Rb₂TlGaF₆ (Fm-3m) was studied in r2SCAN, where its net magnetization equals 0.00 Bohr magnetons per atom.
Within r2SCAN+U, LiCo2CrO4 (C2/m) is found to have a maximum local magnetic moment of 2.59 Bohr magnetons, a μ_0M_s of 1.43 T and an E(lowest non-FM order) − E(FM) of 7 meV per magnetic atom.
Within rev-vdW-DF2, La2GeBr2 (R-3m) is found to have a net magnetization of 0.00 Bohr magnetons per atom.
TiTaBe2B2 (P63/mmc) was studied in r2SCAN, where its B0 equals 217 GPa.
Within r2SCAN+rVV10, K₅ScS₄ (I-4) is found to have a heat of formation of -1.51 eV per atom.
ScAl₃O₆ (R3) was studied in r2SCAN, where its B0 equals 228 GPa.
Experimentally, Sr3Cu2Fe2O5Se2 (I4/mmm) has an ordered moment of 3.6 μB (for Fe, 2 K, neutron powder diffraction). Sr3Cu2Fe2O5Se2 (I4/mmm) was studied in r2SCAN, where its maximum local magnetic moment equals 3.59 Bohr magnetons, its μ_0M_s equals 0.00 T and its E(lowest non-FM order) − E(FM) equals -367 meV per magnetic atom.
Within HSE06, Hf₇O₈N₄ (P1) is found to have a theoretical bandgap of 4.57 eV.
Li₃RhZn₂ (P4/mmm) (treated as non-magnetic) was studied in r2SCAN, where its calculated density equals 4.43 g/cc, its atomization energy per atom equals 2.43 eV per atom and its DOS(EF) equals 0.31 per eV per atom.
Zr₂VH₆ (I4/mmm) was studied in r2SCAN, where its maximum local magnetic moment equals 1.43 Bohr magnetons, its μ_0M_s equals 0.32 T, its modulus of the electron spin polarization P(EF) equals 9 % and its E(lowest non-FM order) − E(FM) equals 28.1 meV per magnetic atom.
Within DD-r2SCANH with spin-orbit coupling, Hf₂TeO₆ (C2/c) is found to have an offset of the lowest direct gap above the band gap computed with DD-r²SCANH of 0.01 eV.
Within PBE, TmPdGa (Pnma) is found to have a heat of formation of -0.90 eV per atom.
infinite-layer SrCuO₂ was studied in HSE06, where its net magnetization equals 0.00 Bohr magnetons per atom.
Within PBE, Y₂Hf₄O₁₁ (P1) is found to have a calculated density of 8.42 g/cc, an energy relative to competing phases of 36 meV/atom and an atomization energy per atom of 7.50 eV per atom.
In experiments on Cu2O(SO4) (monoclinic dolerophanite, C2/m), the ordered moment is 0.86 μB (for Cu, 1.5 K, neutron powder diffraction). In experiments on CuS0.5O2.5 (alloy, C2/m), the saturation moment per atom is 0.0575 μB (along b, 1.5 K, neutron diffraction). copper oxysulfate (P-1) was studied in r2SCAN+rVV10, where its maximum local magnetic moment equals 0.66 Bohr magnetons, its μ_0M_s equals 0.00 T and its E(lowest non-FM order) − E(FM) equals -13 meV per magnetic atom.
CsBeAsO₄ (F-43m) was studied in r2SCAN, where its electronic part of the relative permittivity at the r²SCAN level equals 2.68.